crystal  symmetry  system  experiment  theory  calculated bandgap energy [eV]
Cd4BeTe5  R3m, no. 160  -  -  r²SCANh+SOC  1.62
Ti4Cr4C3N  I4mm, no. 107  -  -  HSE  0.00
CuAl3As2Se2  P-4m2  -  -  PBEsol+U  1.24
FeCd2Ag  P4/mmm, no. 123  +2% (001) biaxial strain  -  r²SCAN  0.00
Ba2AuO2I  R-3m  -  -  rev-vdW-DF2  2.18
MnFeZn4  P4/mmm, no. 123  -  -  MN15-L  0.00
AgBSe2  I-42d, no. 122  -  -  DFT-LDA  1.86
MgBeZn2Se4  R3m, no. 160  -  -  GGA-PBEsol  1.79
anti-CdCl2-type Y2C  -  strained +3% in shear between [11-20] and [1-100]  unstrained Y2C (R-3m): band gap 0 eV (metallic, no gap)  HISS  0.00
Y2CuGa3  Cm, no. 8  -  -  HSE  0.00
CaZn2P2  P-3m1, no. 164  -  -  HSE  1.52
SrPt5  P6/mmm, no. 191  -  -  HSE12  0.00
delafossite ScCuO2  R-3m, no. 166  -  optical gap 3.88 eV (3-layer polytype, powder, UV-vis absorption spectra)  rSCAN  2.47
InGa3Al2As6  Pmm2  -  -  HSE  1.39
Sr2Cu2HgO2Se2  I4/mmm, no. 139  -  -  rMS-RPBEl  0.00
Mg3SiO  Pm-3m, no. 221  -  -  TPSS  0.00
AcSeCl  F-43m, no. 216  -  -  EV93  4.01
TlPbBr3  R3c, no. 161  -  -  HSEsol  3.11
Pt2AgAu  P2/m, no. 10  +1% (001) biaxial strain  -  rev-vdW-DF2  0.00
Ba4Se3Te  I4/mmm, no. 139  +1% uniaxial deformation along [110], cell otherwise fixed  -  HSE  2.65
Mg5Se2Te3  I-4m2, no. 119  -  -  HSE  3.05
LiZrRuAs  F-43m, no. 216  -  -  GGA-PBEsol  0.63
MgScTiCSn  Pmmm  +2.25% uniaxial strain along [010]  -  HSE03  0.00
Ta2CrCo  I4/mmm, no. 139  -  -  HSE  0.00
BaAlSiN3  P21, no. 4  -  -  GGA-PBEsol  2.86
CoNiZnSn  F-43m, no. 216  -  -  HSE12s  0.00
In2Ga2AsP3  Pmm2, no. 25  -  -  HSE  1.37
NaCuF2  R-3m, no. 166  -  -  HSE  3.58
Cd4SnTe5  Immm, no. 71  using the Pb4SnTe5 cell parameters  -  r²SCAN+SOC  0.00
AuTaF6  P42/mcm, no. 132  -  -  r²SCAN  2.11
SrZnOS  P63mc, no. 186  using the BaZnOS cell parameters  -  HSE  3.30
MgZnO2  R3m, no. 160  -  Mg0.5Zn0.5O (alloy): band gap 4.5 eV (film)  HSE  3.18